DFT results

With GGA-PBE, we obtain for BaPb2Zr3O9 [Amm2] (+2% uniaxial strain along [100]) a calculated band gap of 3.11 eV.
Calculations on ReSnS₂Te₂ [Imm2] with LAK yield a calculated band gap of 0.00 eV.
With GGA-PBE, we obtain for ZrNb₂CrN₄ [Cm] a calculated band gap of 0.00 eV.
Measurements on BaTiO3 (P4mm) find a band gap of 3.3 eV (tetragonal). Calculations on tetragonal perovskite BaTiO₃ with PBE0 yield a calculated band gap of 4.03 eV.
Calculations on GeSnO₄ [Cmmm] with GW (G0W0 from LDA) yield a calculated band gap of 2.45 eV.
Calculations on cubic PbTiO₃ [Pm3̄m] with DFT-LDA yield a calculated band gap of 1.60 eV.
With GGA-PBEsol, we obtain for TiV₃O₈ [P2/m] (+0.5% biaxial strain in the (001) plane) a calculated band gap of 0.00 eV.
With HSE06@PBE, we obtain for InGaAl₂O₆ [R3] a calculated band gap of 4.61 eV.
Calculations on ZnSnN2 [P3m1] with HSEsol yield a calculated band gap of 0.00 eV.
With MS2, we obtain for Sc2GeTiO7 [Cm] a calculated band gap of 4.62 eV.
Calculations on GeSi₂O₆ [C222] (at 3 GPa) with GLLB-SC yield a calculated band gap of 8.22 eV.
Calculations on Ga₃P₂As [P3m1] with GW (G0W0 from PBE) yield a calculated band gap of 1.78 eV.
Experiment gives unstrained LaO (NaCl type, Fm-3m) a band gap of 0 eV (metallic, no gap). Calculations on LaO [Fm3̄m] (on the lattice of NdO) with rSCAN yield a calculated band gap of 0.00 eV.
Calculations on Nb₃MoS₈ [Pmm2] (+2% uniaxial strain along [001]) with LDA+SOC yield a calculated band gap of 0.00 eV.
Calculations on GdNi [Cmcm] (-2.4% uniaxial strain along [001]) with GGA-PBE yield a calculated band gap of 0.00 eV.
With r²SCAN, we obtain for Hf₂Nb₂Mo₂C₅ [Cm] (-0.8% biaxial strain in the (001) plane) a calculated band gap of 0.00 eV.
In the lab, ZnTa2O6 (Pbcn) shows a band gap of 4.36 eV. Calculations on ZnTa₂O₆ [C2/m] with AM05 yield a calculated band gap of 3.82 eV.
Calculations on GaBP₂ [P3m1] with HSE yield a calculated band gap of 1.08 eV.
In the lab, HfO2 (phase not stated) at ambient pressure shows a band gap of 5.68 eV. Calculations on HfO2 [P42/nmc] (at 12 GPa) with GW (G0W0 from PBE) yield a calculated band gap of 6.25 eV.
In the lab, GaP (P63mc) shows a band gap of 2.19 eV (nanostructure, film, 10 K, photoluminescence excitation). With WC, we obtain for hexagonal GaP (+1.5% uniaxial strain along [1-100], other dimensions held) a calculated band gap of 1.12 eV.
With DFT-LDA, we obtain for BaSrHf₂O₆ [Fm3̄m] a calculated band gap of 3.66 eV.
Experiment gives unstrained Cu2O (Pn-3m) a band gap of 2.17 eV (300 K, direct). Calculations on Cu2O [Pn-3m] (+3% uniaxial strain along [111], other dimensions held) with HSE06+D3(BJ) yield a calculated band gap of 1.98 eV.
Calculations on YIn₂AlO₆ [R3] (+1.6% uniaxial strain along [0001], other dimensions held) with r²SCAN yield a calculated band gap of 2.90 eV.
In the lab, SiO2 (amorphous, fused silica) shows a band gap of 9.0 eV (298 K). With PBE0, we obtain for fluorite-type SiO2 [Fm-3m] a calculated band gap of 4.23 eV.
Calculations on NaLi₇O₄ [P4̄3m] with GW (G0W0 from PBE) yield a calculated band gap of 6.70 eV.
Calculations on InGaAlSb3 [P3m1] (+1.5% biaxial strain in the (0001) plane) with PBE0 yield a calculated band gap of 0.00 eV.
With GGA-PBEsol, we obtain for PdAuPb₄ [I422] (+2.4% biaxial strain in the (001) plane, other dimensions held) a calculated band gap of 0.00 eV.
With r2SCAN+rVV10, we obtain for rock-salt LaN (+2.4% uniaxial strain along [001], other dimensions held) (remark: doubtful: the k-points may have missed a band edge, or a crossing of bands) a calculated band gap of 0.32 eV.
Calculations on Cd₂AsCl [P3m1] (-2.4% biaxial strain in the (0001) plane) with rSCAN yield a calculated band gap of 0.00 eV.
When unstrained MgSiO3 (enstatite, Pbca) is measured, the band gap is 8.8 eV (300 K, normal-incidence specular reflectance). Calculations on high-temperature clinoenstatite (MgSiO₃) (-1% uniaxial strain along [010]) with GGA-PBEsol yield a calculated band gap of 4.58 eV.
With GGA-PBEsol, we obtain for perovskite-type Mn₄C (on the lattice of Mn4N) a calculated band gap of 0.00 eV.
Calculations on ScLuO₃ [R3̄] with GGA-PBEsol yield a calculated band gap of 4.32 eV.